DFT results

Crystal	Symmetry	System	experimental value	Functional	Result
ordered Hf2CTe0.5S0.5	P-6m2	-	-	r2SCAN	reflectance at 450 nm 36 %; reflectance at 550 nm 45 %; reflectance at 633 nm 54 %; reflectance at 650 nm 55 %
(H3O)2H2P2O6	Pccn	-	-	r²SCAN+rVV10 shifted to the HSE06 gap	refractive index in the long-wavelength limit 1.55; high-frequency dielectric constant 2.40; index of refraction at 589 nm 1.56; birefringence in the long-wavelength limit 0.019; 589 nm birefringence 0.018; Abbe coefficient 68
CaLaAgTeSe2	Cmcm	-	-	r²SCAN+rVV10 shifted to the HSE06 gap	a-axis refractive index at 589 nm 2.96; real part of the refractive index for E ∥ b at 589 nm 2.99; refractive index for 589 nm light polarised parallel to the c-axis 2.93
V2OF5	P1	-	-	r²SCAN+U	electron effective mass m* 18.00 m_e
intermetallic Y3Ru2Sn3	C2/m	-	-	r2SCAN	density of states at the Fermi level with spin-orbit coupling 0.50 per eV per atom
ordered LaPdAs0.5P0.5	P-6m2	-	-	r2SCAN	computed band gap 0.00 eV
intermetallic LaMgInSn	Pmmm	-	-	r2SCAN	formation energy -0.55 eV per atom
Ba2GaSbS5	Pnma	121Sb Mössbauer spectrum	-	r²SCAN+rVV10	Sb isomer shift δ (vs. InSb) -5.41 mm/s; quadrupole coupling eQV_zz at the Sb site 10.70 mm/s; electric field gradient Vzz at Sb -24.4 ×10²¹ V/m²; asymmetry parameter of the electric field gradient at Sb 0.49
K2Pb(SeO3)2	R-3m	-	-	r2SCAN	electric field gradient Vzz at Se -33.3 ×10²¹ V/m²; asymmetry parameter of the electric field gradient at Se 0.00; electric field gradient Vzz at O 13.3 ×10²¹ V/m²; asymmetry parameter of the electric field gradient at O 0.00; magnitude of CQ(O) 8.25 MHz; highest NQR transition frequency for O 2.47 MHz
calcium iron oxide (CaFeO2)	P-421m	-	-	r²SCAN+U	effective mass of holes in the a–b plane 5.5 m_e; effective mass of holes in the c direction 2.3 m_e
intermetallic Y2Sc5Ir3	Cmc21	-	-	r2SCAN	Sc–Ir nearest-neighbor distance 2.60 Å; Y–Ir nearest-neighbor distance 2.90 Å
intermetallic NbPt5Zn	P4/mmm	-	-	r2SCAN	average Bader volume of Nb 11.4 Å3; average Bader volume of Pt 18.0 Å3; average Bader volume of Zn 10.2 Å3
Sr2Fe3Sb(PO4)6	R3	-	-	r²SCAN+U	K/G 1.21; longitudinal speed of sound 5.68 km s⁻¹; transverse speed of sound 3.57 km s⁻¹; mean sound velocity vm 3.93 km s⁻¹; Debye temperature θD 501 K; minimum lattice thermal conductivity κ_min 1.3 W/(m K)
calcium yttrium tin carbide (CaY2SnC)	P4/mmm	-	-	r2SCAN	N(EF) 0.086 per eV per atom
ruthenia	P42/mnm	-	bulk modulus 270 GPa (single crystal, high-pressure single-crystal X-ray diffraction)	r2SCAN	fractional change in magnetic moment per fractional change in volume 3.11; hydrostatic bulk modulus 261 GPa
TlGeRuO6	P312	-	-	HSE06	computed min. direct gap 2.14 eV